DFT results

(0 0 1)-oriented rock-salt InN surface (Fm-3m), slab thickness = 11.6 Å / GGA-PBE (remark: doubtful: it includes the strain energy of another functional's geometry) / surface energy: 0.66 J/m2
TaNb2N3 (P-6m2), C substituting for N (next to 3 Nb and 3 Ta), 8.33% C / r²SCAN (remark: doubtful) / average DOS within approximately ±0.4 eV of the Fermi level: 0.186 states/eV per atom
ilmenite TiNiO3 / r2SCAN+rVV10 (remark: not the ground state) / maximum atom-resolved spin moment: 1.623 Bohr magnetons [expt.: ordered moment = 2.25 μB (ilmenite, for Ni)]
orthorhombic Ga2In3PAs4 (Imm2) / LDA (remark: doubtful: it includes the strain energy of another functional's geometry) / formation energy per atom: -0.22 eV per atom
L12 AuCu3 / EAM (force field) / volume: 13.0 A^3/atom [expt.: volume = 13.08 Å³/atom (diffraction)]
RuIr (P4/mmm), (110) surface, 3.8 Å film / WC / average DOS within approximately ±0.2 eV of the Fermi level: 1.885 states/eV per atom
rhombohedral HfTiCN (R3m), Mo substituting for Hf (Mo_Hf), 1/7 substitution / GGA-PBE / average DOS within approximately ±0.4 eV of the Fermi level: 0.274 states/eV per atom
(1 1 0)-oriented chalcopyrite-type NaPN2 surface, slab thickness = 8.8 Å / HSE06+D3(BJ)-ATM / CBM depth below vacuum: 1.75 eV